DFT results

r2SCAN meta-GGA run on BaLaY4O8 (space group Pmc21) finished: V/N = 15.1 A^3/atom
r²SCAN+rVV10 run on Mo3Ga3Si2As (201) (space group C2) finished: specific surface energy = 1.99 J m⁻²
HSE06, as a correction to r²SCAN+rVV10 run on lithium aluminum telluride LiAlTe2 (space group Pna21), (010)-oriented surface, against: water finished: HSE06 ionization potential = 6.05 eV, depth of the HSE06 conduction band minimum below the vacuum level = 3.00 eV
r2SCAN meta-GGA run on lanthanum molybdenum nitride LaMoN3 (space group R-3c) finished: formation enthalpy = -1.02 eV atom⁻¹
r²SCAN+rVV10 run on cadmium zinc manganese telluride CdZnMn2Te4 (space group I-42m) finished: largest atom-resolved magnetic moment = 4.33 μB, saturation magnetisation μ_0M_s = 0.00 T, energy advantage of parallel spin alignment over the best alternative arrangement = -69 meV per magnetic atom
r2SCAN meta-GGA run on Ta-Mn-Al compound Ta4MnAl7 (space group R-3m), (11-26)-oriented surface finished: specific surface energy = 2.04 J m⁻²
r²SCAN+rVV10 run on Zn2Pd2W3MoS16 (space group Cmm2), gap: G0W0, wavelength: 589, thickness: 500 finished: theoretical Kane energy EP of the lowest direct interband transition = 0.00 eV
r²SCANh run on spinel Na2MoO4 finished: total magnetic moment per atom = 0.00 μ_B/atom
r2SCAN meta-GGA run on UB6O12 (space group R-3) finished: formation enthalpy = -2.62 eV atom⁻¹
r2SCAN meta-GGA run on aluminum germanide Al6Ge5 (space group R-3c) finished: density ρ = 3.95 g/cc, E_coh per atom = 3.68 eV atom⁻¹
RPBE run on Ba4GeO3 (space group P21/m), (101) surface finished: adsorption energy of intact NH3 (RPBE) = -0.43 eV
r2SCAN meta-GGA run on cesium lutetium zirconium nitride CsLu3Zr2N6 (space group P-3m1) finished: B0 = 153 GPa
r2SCAN meta-GGA run on Zr-In compound Zr3In (space group I4/mmm), (112)-oriented surface finished: specific surface energy = 1.56 J m⁻²
HSE06 hybrid DFT run on BP (space group R3m) finished: theoretical bandgap energy = 2.01 eV [experiment: BP (F-43m): band gap 2.0 eV (300 K)]
r2SCAN meta-GGA run on BaSrAlTaO6 (100) (space group P4/nmm) finished: specific surface energy = 1.39 J m⁻²
HSE06 hybrid DFT run on Na14Cd3Sb4O20 (space group P-1) finished: theoretical bandgap energy = 3.25 eV
r2SCAN meta-GGA run on NaSc6Hf7N14 (space group R-3) finished: elastic shear modulus = 177 GPa, Young's modulus E = 422 GPa
r2SCAN meta-GGA run on tantalum aluminum boride Ta2AlB6 (space group P6/mmm) finished: total magnetic moment per atom = 0.00 μ_B/atom
r²SCAN+rVV10 run on thallium scandium indium selenide Tl3ScIn2Se6 (space group I4/mcm) finished: total magnetic moment per atom = 0.00 μ_B/atom
r²SCAN+rVV10 run on CoSn-type PtTl (0001) finished: specific surface energy = 0.84 J m⁻²
HSEsol run on LiSr8In14SbSe16S16 (space group Pm) finished: formation enthalpy = -1.15 eV atom⁻¹
r²SCAN+rVV10 run on Sc2Ta2W3Re2 (space group I4/mmm) finished: V/N = 17.4 A^3/atom
r²SCAN+D4 run on lithium bismuth telluride Li2Bi4Te (space group R-3m) finished: formation enthalpy = -0.41 eV atom⁻¹
r2SCAN meta-GGA run on Ti9C6Sb2Cl4 (space group C2/m) finished: total magnetic moment per atom = 0.00 μ_B/atom